At the r2SCAN level, Cu3Hg2Ga3Ge4Te16 (P-4) shows a κ_lat along the a axis at 300 K from the phonon Boltzmann equation in r2SCAN of 1.43 W/mK, a b-axis lattice thermal conductivity at 300 K from the Boltzmann transport equation with r2SCAN of 1.43 W/mK, a lattice thermal conductivity along the c axis at 300 K (BTE, r2SCAN) of 1.02 W/mK, a phonon MFP at 50% of cumulative κL at 300 K from the Boltzmann transport equation with r2SCAN of 68.2 nm, a r2SCAN-BTE orientationally averaged lattice thermal conductivity at 300 K in the isotopically pure limit of 1.31 W/mK and a relative weight of four-phonon processes in the scattering of heat-conducting phonons at 300 K (r2SCAN Boltzmann transport) of 14.8 %. At the r²SCAN+rVV10 level, Ga₃AsS₃ (R3m, rhombohedral) (temperature: 300) shows a lattice thermal conductivity along the c axis at 300 K (BTE, r2SCAN) of 15.12 W/mK. At the r²SCANh level, MgSb2 (I4122) shows a net magnetization of 0.0 μB/atom. In experiments on WSe2 (P-6m2), the optical gap is 1.74 eV (film, 1 layer, 0 K, photoluminescence of the neutral exciton). According to HSE06+D3, WSe₂ (P-6m2, hexagonal) has a calculated VBM–CBM gap of 1.7 eV.